Calculated properties

r2SCAN run on Ba3LaMg4 [P4/mmm] finished: volume = 39.1 Å³/atom
r2SCAN run on Gd4MgRh [F-43m] finished: volume = 27.7 Å³/atom
r2SCAN run on Tl(SO4)(OH) [P1] finished: volume = 12.4 Å³/atom
r2SCAN run on Na3NpO4(O2) [P2_1/c] finished: volume = 13.7 Å³/atom
r2SCAN run on Ti6VRh5 [Immm] finished: volume = 14.6 Å³/atom
r2SCAN+U run on Na2Cu2Si4O11 [P-1] finished: volume = 13.8 Å³/atom [observed: volume 13.62 Å³/atom (298 K, diffraction)]
r2SCAN run on Sr4MgIn [C2/c] finished: volume = 44.7 Å³/atom
r2SCAN+rVV10 run on SrICl [P21/m] finished: volume = 37.0 Å³/atom
r2SCAN run on CaPd2Sb2 [P4/nmm] finished: volume = 22.6 Å³/atom
r2SCAN+rVV10 run on C7H7BrO2 [P2_1] finished: volume = 10.2 Å³/atom [observed: volume 10.61 Å³/atom (100 K, diffraction)]
r2SCAN run on Sc3Ni2Al7 [R-3m] finished: volume = 16.4 Å³/atom
r2SCAN+rVV10 run on SrGa2As2 [R-3m] finished: volume = 24.1 Å³/atom
r2SCAN run on BaPd5Au7 [Imm2] finished: volume = 18.5 Å³/atom
r2SCAN+rVV10 run on PbSn2Se3 [P-3m1] finished: volume = 27.5 Å³/atom
r2SCAN+rVV10 run on Rb2TeCl2F4 [I4/mmm] finished: volume = 26.1 Å³/atom
r2SCAN run on CsMn(CN)3 [Fm-3m] finished: volume = 15.9 Å³/atom [observed: volume 18.64 Å³/atom (293 K, diffraction)]
r2SCAN run on AuZn4 [I4/m] finished: volume = 14.6 Å³/atom
r2SCAN run on V5Zn2C3 [R-3m] finished: volume = 11.3 Å³/atom
r2SCAN run on Mg2ScSe3 [C2/m] finished: volume = 20.9 Å³/atom
r2SCAN+rVV10 run on RbKVSeS2 [C2/m] finished: volume = 29.3 Å³/atom
r2SCAN+rVV10 run on C10H24ClGaN2O2 [P-1] finished: volume = 8.5 Å³/atom
r2SCAN run on Ti3V2Mn3 [Immm] finished: volume = 13.6 Å³/atom
r2SCAN+rVV10 run on Tl2BiNpS4 [P2/m] finished: volume = 27.0 Å³/atom
r2SCAN run on Li4Au2CdAl [P-4m2] finished: volume = 15.7 Å³/atom
r2SCAN+rVV10 run on C13H14BrN3O2 [P-1] finished: volume = 9.8 Å³/atom
r2SCAN run on BaSrTaN3 [C2/c] finished: volume = 17.6 Å³/atom
r2SCAN run on Na2Li2PtO4 [C2/m] finished: volume = 10.7 Å³/atom
r2SCAN run on Sr2Mg3Pd4 [Cmce] finished: volume = 21.1 Å³/atom
r2SCAN run on Ba2AuGe3 [Fmmm] finished: volume = 27.9 Å³/atom
r2SCAN run on Ba3Au2 [R-3] finished: volume = 38.1 Å³/atom
r2SCAN run on LaMg2Pd2Sn2 [R-3m] finished: volume = 22.0 Å³/atom
r2SCAN run on Sr5Ni2Sb [I4/mcm] finished: volume = 32.4 Å³/atom